Task: estimate the DFT (PBEsol) result for trigonal ZnCd5O6 [P-3m1] ((0001)-plane biaxial strain: +3%).
Answer: total energy per atom referenced to zero strain 13.35 meV per atom and average in-plane stress (tensile positive) 5.779 GPa

Task: estimate the DFT (LDA) result for monoclinic TiZrO4 [P21].
Answer: theoretical E_g (direct) 2.597 eV
Experiment gives TiZrO4 (alloy, Pbcn) a band gap of 3.65 eV (diffuse reflectance at room temperature).

Q: What does GW (G0W0 from PBE) give for SrMg2P2 [P-3m1]?
A: The theoretical band gap is 2.32 eV.

Task: estimate the optB86b-vdW result for tetragonal Al2YLaO6 [I-42m] (-3% axial strain in the [001] direction).
Answer: effective mass of electrons 0.66 m_0

Q: What does DFT (PBE) give for trigonal Co2Ir [P3m1] (+1% axial strain in the [1-100] direction)?
A: The strain averaged over the two transverse directions is -0.261 %.

Q: What does MACE-MPA-0 (machine-learned potential) give for rhombohedral ZnGaInO4 [R3m] (+1% axial strain in the [11-20] direction)?
A: The cell volume per atom is 12.2 Å^3/atom.

Q: What does MACE-MPA-0 (machine-learned potential) give for trigonal Nb2C [P-3m1] ((0001)-plane biaxial strain: +1%)?
A: The total energy per atom referenced to zero strain is 3.721 meV per atom and the average in-plane stress (tensile positive) is 4.163 GPa.

Q: What does DFT (PBE) give for trigonal YLaO3 [P3m1]?
A: The cell volume per atom is 15.2 Å^3/atom.